First-principles data

Rb4Tl2PbHg8CdS16 (#22) by r2SCAN+rVV10 => volume per atom 28.1 Å³ per atom
GdCu8Cd3GaGe3Te4Se12 (#6) by r2SCAN+rVV10 => volume per atom 24.0 Å³ per atom
BaRuO4 (I41/amd) by r2SCAN => volume per atom 18.9 Å³ per atom
Y3CoSi5 (#189) by r2SCAN+rVV10 => volume per atom 17.7 Å³ per atom
TaWTe2S2 (#166) by optB86b-vdW => volume per atom 22.0 Å³ per atom
NbTeSI2 (#2) by r2SCAN+rVV10 => volume per atom 31.3 Å³ per atom
InB3P4 (I-42m) by r2SCAN => volume per atom 14.6 Å³ per atom
CuSc5Hf2Ta8O32 (#3) by HSE06 => volume per atom 11.7 Å³ per atom
ordered SrNdGa0.75Al0.25O4 (#1) by rev-vdW-DF2 => volume per atom 13.1 Å³ per atom
NaCaBiMoO6 (#4) by r2SCAN => volume per atom 13.0 Å³ per atom
rhombohedral Sb2Se3 (R-3m), no spin by r2SCAN+rVV10 => volume per atom 27.2 Å³ per atom [lab value: Sb2Se3 (Pnma): volume = 26.92 Å³/atom (diffraction)]
Ti2VN3 (#12) by r2SCAN => volume per atom 9.3 Å³ per atom
Sc2ZrGa (#63) by r2SCAN => volume per atom 20.9 Å³ per atom
Ac2S3 (#62) by r2SCAN => volume per atom 28.1 Å³ per atom
Sc5Hf2Ta3Os10 (#139) by r2SCAN => volume per atom 16.3 Å³ per atom
CaCdP2S6 (#5) by r2SCAN+rVV10 => volume per atom 23.0 Å³ per atom
BaGe4O9 (#5) by r2SCAN => volume per atom 13.0 Å³ per atom [lab value: BaGe4O9 (P3): volume = 13.17 Å³/atom (diffraction)]
La3B3N (#2) by r2SCAN => volume per atom 19.3 Å³ per atom
La3NBr3 (#214) by r2SCAN+rVV10 => volume per atom 26.4 Å³ per atom
Sm3Y2Pt2Pb (#63) by r2SCAN => volume per atom 26.8 Å³ per atom
Pd4Zn3Si (#123) by PBEsol => volume per atom 13.7 Å³ per atom
Ta7B4C6 (#12), spin-paired calculation by r2SCAN => volume per atom 10.3 Å³ per atom
Na9Ir8O24 (#2) by r2SCAN => volume per atom 12.3 Å³ per atom
RbTi5O8 (#6) by r2SCAN => volume per atom 12.6 Å³ per atom
ordered CuGa0.5Al0.5O2 (#164) by r2SCAN => volume per atom 10.4 Å³ per atom
Sb2As2OSe2S3 (#2) by r2SCAN+D4 => volume per atom 24.6 Å³ per atom
Tm2GeO5 (#15) by HSE06 => volume per atom 13.7 Å³ per atom
PtSbAs (Pbca) by r2SCAN+rVV10 => volume per atom 20.6 Å³ per atom
W2AlB2 (#59) by r2SCAN => volume per atom 11.1 Å³ per atom
CsAlAs2Se5 (#1) by r2SCAN => volume per atom 31.6 Å³ per atom
Fe4GeTe (#189) by r2SCAN => volume per atom 16.7 Å³ per atom
Pt31SnS32 (#44) by r2SCANh => volume per atom 18.8 Å³ per atom